We ran PET-OMat-S+D3(BJ) (machine-learned potential) on rhombohedral gallium monosulfide (R-3m) ([11-20]–[0001] shear strain: +2.25%) and found that its lowest optical phonon at the zone centre (negative if imaginary) is 65.04 cm⁻¹.

When tetragonal K2TlTaSe4 (I-42m) is calculated with r²SCAN, the lowest optical phonon at the zone centre (negative if imaginary) is 37.71 cm⁻¹, the mean electronic relative permittivity is 4.901, the long-wavelength refractive index (mean over directions) is 2.214 and the birefringence (extraordinary less ordinary index) is 0.349.

Measurements on ZnCO3 (R-3c) find a thermal conductivity of 3.43 W/(m K) (polycrystal, 97% dense, 308 K, steady state), a thermal conductivity of 3.31 W/(m K) (polycrystal, 99% dense, 308 K, measured on a machined disk) and a thermal conductivity of 2.56 W/(m K) (smithsonite, 298 K). We ran GGA-PBEsol on smithsonite (zinc(II) carbonate) and found that its lowest optical phonon at the zone centre (negative if imaginary) is 146.0 cm⁻¹, its mean lattice thermal conductivity at 300 K is 4.981 W/(m K), its lattice thermal conductivity across the c axis at 300 K is 4.880 W/(m K), its lattice thermal conductivity along the c axis at 300 K is 5.184 W/(m K) and its mean lattice thermal conductivity at 300 K with a single isotope of each element is 5.054 W/(m K).

We ran SevenNet-0 (machine-learned potential) on monoclinic Ta4CN (C2/m) and found that its lowest optical phonon at the zone centre (negative if imaginary) is 101.8 cm⁻¹.

When tetragonal Zr3CoZn2 (P4/mmm) is calculated with HSE (remark: not the ground state; doubtful), the lowest optical phonon at the zone centre (negative if imaginary) is 58.57 cm⁻¹.

When trigonal BaInAlGe2 (P3m1) is calculated with GGA-PBEsol, the lowest optical phonon at the zone centre (negative if imaginary) is 52.06 cm⁻¹.

We ran GGA-PBEsol on tetragonal Hf3ZrCN2 (I4mm) and found that its lowest optical phonon at the zone centre (negative if imaginary) is 131.4 cm⁻¹, its resistivity from phonons at 300 K (in the basal plane) is 32.69 μΩ cm, its resistivity from phonons at 300 K (along c) is 30.36 μΩ cm, its electron-phonon coupling constant λ is 0.625 and its electrons' mean free path at 300 K is 3.843 nm.

When trigonal K6O2S (P-31m) is calculated with PET-OMat-S (machine-learned potential), the lowest optical phonon at the zone centre (negative if imaginary) is 53.38 cm⁻¹.

When rhombohedral ScNiF6 (R-3) (P = 1.5 GPa) is calculated with r²SCAN, the lowest optical phonon at the zone centre (negative if imaginary) is 144.6 cm⁻¹.

When trigonal ZrTa2Rh9 (P-3m1) is calculated with HSE, the lowest optical phonon at the zone centre (negative if imaginary) is 99.65 cm⁻¹.

We ran SevenNet-0 (machine-learned potential) on Pt3Ni2Au (P4/mmm) (at 10 GPa) and found that its lowest optical phonon at the zone centre (negative if imaginary) is 44.42 cm⁻¹.

We ran GGA-PBEsol on tetragonal Au2InSn3 (P-4m2) and found that its lowest optical phonon at the zone centre (negative if imaginary) is 35.92 cm⁻¹, its resistivity from phonons at 300 K (in the basal plane) is 19.41 μΩ cm, its resistivity from phonons at 300 K (along c) is 17.30 μΩ cm, its electron-phonon coupling constant λ is 0.573 and its electrons' mean free path at 300 K is 7.576 nm.

When K2NiF4-type calcium orthosilicate ([001]–[100] shear strain: +3%) is calculated with GGA-PBEsol, the lowest optical phonon at the zone centre (negative if imaginary) is 192.6 cm⁻¹.

We ran MACE-MPA-0 (machine-learned potential) on Ca2ZnSSe2 (Cmc21) and found that its lowest optical phonon at the zone centre (negative if imaginary) is 60.53 cm⁻¹.

We ran PET-OMat-S (machine-learned potential) on Co2N (Pnnm) (+1.8% shear strain between [010] and [100]) and found that its lowest optical phonon at the zone centre (negative if imaginary) is 110.5 cm⁻¹.

We ran r²SCAN on cubic NbCo2Zn (Fm-3m) and found that its lowest optical phonon at the zone centre (negative if imaginary) is 211.0 cm⁻¹.